First-principles data

Calculations on orthorhombic Al3N2P (Imm2, #44) with LDA yield a volume of 12.8 Å³ per atom.
Calculations on rhombohedral ZrTa6C7 (R-3m, #166) (+1.5% biaxial strain in the (0001) plane, other dimensions held) with PBEsol yield a density of states within about 0.4 eV of the Fermi level of 0.304 states/eV per atom, an energy relative to the unstrained cell of 11.77 meV/atom and a mean in-plane stress, positive in tension of 10.89 GPa.
Calculations on rhombohedral KNbO3 (+1.6% biaxial strain in the (0001) plane, other dimensions held) with PBE yield a mean distance to the nearest neighbour of 2.068 Å, a shortest distance from O to its first shell of neighbours of 1.887 Å and a longest distance from O to its first shell of neighbours of 1.887 Å.
With PBEsol, we obtain for face-centered cubic Cu a bulk modulus of 168 GPa. Measurements on it find a bulk modulus of 140 GPa (cold-drawn).
Calculations on rhombohedral ZrSi5N8 (R-3m, #166) with PBEsol (remark: without LO-TO splitting) yield a top optical phonon of 926 cm⁻¹.
With PBE, we obtain for tetragonal Ca2TiSnO6 (P4/mmm, #123) a mean electron mass of 0.65 electron masses.
Calculations on KScPb2O6 (Amm2) with MACE-MPA-0 (machine-learned potential) (remark: without LO-TO splitting) yield a top optical phonon of 595 cm⁻¹.
With PBE, we obtain for cubic Rb2SnBr6 (on the lattice of K2SnBr6) a shear modulus (Hill average) of 6.18 GPa, a Young's modulus (Hill average) of 16.00 GPa, an elastic constant C11 of 18.49 GPa, an elastic constant C12 of 10.18 GPa and an elastic constant C44 of 8.07 GPa. Measurements on unstrained Rb2SnBr6 (Fm-3m) find a C11 of 19 GPa (Brillouin scattering / ultrasonics), a C12 of 10.4 GPa (Brillouin scattering / ultrasonics) and a C44 of 8.4 GPa (Brillouin scattering / ultrasonics).
Calculations on trigonal GeBi3SbTe7 (P3m1, #156) (at 2 GPa) with LDA (remark: doubtful: the gap is so narrow that the bands may be inverted) yield a mean electron mass of 0.10 electron masses.
Calculations on trigonal In3AsSb2 (P3m1, #156) with PW91 (remark: doubtful: it includes the strain energy of another functional's geometry) yield an energy of formation of -0.16 eV per atom.
Calculations on monoclinic Ti4FeS8 (C2/m, #12) with LDA yield a density of states within about 0.4 eV of the Fermi level of 0.536 states/eV per atom.
With r2SCAN, we obtain for Pd8Pb3Si (P-6m2) (at 8 GPa) a density of states within about 0.4 eV of the Fermi level of 0.410 states/eV per atom.
Calculations on tetragonal Tl2SbBi (P-4m2, #115) (on the lattice of In2SbBi) with PBEsol yield a density of states within about 0.2 eV of the Fermi level of 0.152 states/eV per atom and a mean Fermi velocity of 6.069 10⁵ m/s.
With PBEsol, we obtain for Al2GaNAs2 (P3m1) (on the lattice of Al2GaNP2) a density of states within about 0.2 eV of the Fermi level of 0.090 states/eV per atom.
Calculations on Cu4ICl3 (P-43m) (-3% biaxial strain in the (111) plane) with PBEsol (remark: without LO-TO splitting) yield a top optical phonon of 262 cm⁻¹.
With mBJ, we obtain for scheelite-type SrWO4 (+2.4% uniaxial strain along [001]) (remark: doubtful) a mean electron mass of 4.38 electron masses.